DFT results

## orthorhombic yttrium manganite (Pnma)
DFT (PBEsol) results
magnetic moment per atom: 0.8 Bohr magnetons per atom
observed: YMnO3 (hexagonal, P63cm): saturation moment per atom 0.04 μB (in a saturating field, average per Mn over oxygen-deficient strained film on Al2O3 with coexisting ferromagnetic and antiferromagnetic regions, SQUID magnetometry)

## MgHfRe₂Fe₂ (Pm)
DFT (PBEsol) results
magnetic moment per atom: 0.3 Bohr magnetons per atom

## CsCrS₂ (R3̄m), (112̄0) facet, 7.3 Å thick film
DFT (PBE) results
magnetic moment per atom: 0.8 Bohr magnetons per atom

## Mn₃ZnS₄ (Pm3̄m)
DFT (LDA) results
remark: doubtful
magnetic moment per atom: 1.4 Bohr magnetons per atom

## CoTi, (110) surface slab, about 8 Å thick, with manganese in place of the outermost titanium
DFT (LDA) results
magnetic moment per atom: 1.1 Bohr magnetons per atom

## FeMo₂Ni₂ (C2/m)
LAK results
remark: not the ground state
magnetic moment per atom: 0.6 Bohr magnetons per atom

## L12 MnPt₃ (Pm3̄m)
r2SCAN+rVV10 results
magnetic moment per atom: 1.1 Bohr magnetons per atom
observed: saturation moment per atom 1.01 μB

## Pd₂Ni₃ (C2/m), (100) facet, 11.2 Å thick film
DFT (r2SCAN) results
magnetic moment per atom: 0.6 Bohr magnetons per atom

## Cu₃O₄ (Fd3̄m)
PBE+U results
magnetic moment per atom: 0.5 Bohr magnetons per atom

## ordered FeGe₀.₅Si₀.₅ (P6̄m2)
WC results
magnetic moment per atom: 0.6 Bohr magnetons per atom
observed: FeGe0.5Si0.5 (alloy, cubic FeSi type, P213): saturation moment per atom 0.1 μB (polycrystal, 5 K, spontaneous moment, SQUID magnetometry)

## CoAg (P6̄m2), (112̄0) facet, 9.3 Å thick film
DFT (PBEsol) results
magnetic moment per atom: 0.9 Bohr magnetons per atom

## cobalt, (111) surface slab, about 8 Å thick, with ruthenium in place of the outermost cobalt
DFT (PBE) results
magnetic moment per atom: 0.7 Bohr magnetons per atom